formula; symmetry; system; theory; remark; result; observed
rock-salt cesium bromide(001); Fm-3m; 14.4 Å thick layer; hybrid DFT (HSE06); -; E_vac − E_CBM 1.08 eV; -
ZnCdO2; P4/mmm; -; DFT (r2SCAN); -; volume 11.6 Å3/atom; -
Ag2Ga2S3Se; P1; -; HSE06@PBE; -; computed band gap 1.81 eV; -
FeNi; -; film with its surfaces parallel to the (101) planes, ~10 Å thick ({111} of the parent cubic lattice), outermost Fe replaced by Mn; DFT-PBEsol; -; total magnetic moment per atom 1.75 Bohr magnetons per atom; -
GdRbS2(11-20); R-3m; 4.1 Å thick layer; DFT-PBEsol; -; surface energy per unit area 0.52 J/m2; -
AlNbTiC; P-3m1; Mo replacing Ti, sublattice concentration 1/8; DFT (r2SCAN); doubtful; ΔE_sub 0.79 eV; -
Al8NbTi2; Cm; -; r2SCAN+rVV10; doubtful: it includes the strain energy of another functional's geometry; enthalpy of formation -0.39 eV per atom; -
NaCl-type strontium sulphide(001); -; 17.9 Å thick layer; HSE06@PBE; -; computed smallest direct gap 3.480 eV; bulk SrS (NaCl structure, Fm-3m): smallest direct gap 4.83 eV (2 K, at X)
Ge5Si; I-4m2; -; DFT (LDA); -; computed band gap 0.00 eV; -
Cd2ZnS3; P3m1; (11-20) surface, 4.1 Å film; DFT-PBE; -; computed smallest direct gap 2.257 eV; -
iron monoaluminide; Pm-3m; -; LDA (VWN); -; computed band gap 0.00 eV; band gap 0 eV (metallic, no gap)
ordered Ta0.5Nb0.5Ru; P4/mmm; -; DFT-PBEsol; without LO-TO splitting; highest optical phonon frequency at Γ 208 cm⁻¹; -